Computed values

Formula & Space group & System & measured & Theory & Remark & Computed band gap [eV] \\
\hline
CoIr & P6$_{3}$/mmc & +3.6% equibiaxial strain in (0001) & - & rSCAN & not the ground state & 0.0 \\
Ru$_{2}$BiNaO$_{6}$ & R3 & - & - & WC & - & 0.0 \\
gallium monosulfide & R-3m & +2.4% equibiaxial strain in (0001) & GaS (3-layer polytype, R-3m): band gap = 2.55 eV (film, room-temperature photoluminescence) & PBE+D3(BJ) & - & 0.9 \\
Cu3Sb & Pmmn & on the lattice of Ni3Sb & - & AM05 & - & 0.0 \\